[MACE-MPA-0 (machine-learned potential)] PbSi₅N₈ (R3̄m, No. 166): mean atomic volume = 9.6 A^3/atom
[DFT-PBE] CSi7 (R3), -1.5% uniaxial strain along [11-20]: mean atomic volume = 15.8 A^3/atom
[DFT-PBE] Sr₂GaTaO₆ (strontium gallium tantalate) (I4/m, No. 87), -1% biaxial strain parallel to (001): mean atomic volume = 12.5 A^3/atom; vs experiment: unstrained Sr2GaTaO6 (I4/m): volume = 12.27 Å³/atom (298 K, diffraction)
[DFT (LDA)] fcc tantalum: mean atomic volume = 17.7 A^3/atom; vs experiment: Ta (P-421m): volume = 18.41 Å³/atom (diffraction)
[PBE+D3(BJ)] WS₂ (tungsten disulfide) (P6₃/mmc, No. 194): mean atomic volume = 17.4 A^3/atom; vs experiment: volume = 17.68 Å³/atom (diffraction)
[DFT-PBEsol] 8H-ZnS (P63mc), +1.2% biaxial strain in the (0001) plane: mean atomic volume = 19.5 A^3/atom; vs experiment: unstrained ZnS (8-layer polytype, P63mc): volume = 19.71 Å³/atom (diffraction)
[DFT-r2SCAN] TiSi (titanium monosilicide) (Cmmm, No. 65), +0.8% biaxial strain parallel to (010): mean atomic volume = 14.5 A^3/atom
[DFT-PBEsol] GaIn4As5 (Imm2), at 0.5 GPa: mean atomic volume = 26.8 A^3/atom
[DFT-PBEsol] wurtzite magnesium telluride, -2.4% biaxial strain parallel to (0001): mean atomic volume = 32.5 A^3/atom; vs experiment: unstrained MgTe (P63mc): volume = 32.42 Å³/atom (diffraction)
[DFT-PBE] TiO2 (Pnma): mean atomic volume = 17.0 A^3/atom; vs experiment: TiO2 (P42/mnm): volume = 10.39 Å³/atom (300 K, diffraction)
[PBE+D3(BJ)] ordered GaAs₀.₇₅P₀.₂₅ (P4̄3m, No. 215): mean atomic volume = 22.4 A^3/atom
[PET-MAD-S 1.6 (machine-learned potential)] Ti2SiGe (C2/m), +2.4% biaxial strain in the (001) plane: mean atomic volume = 15.6 A^3/atom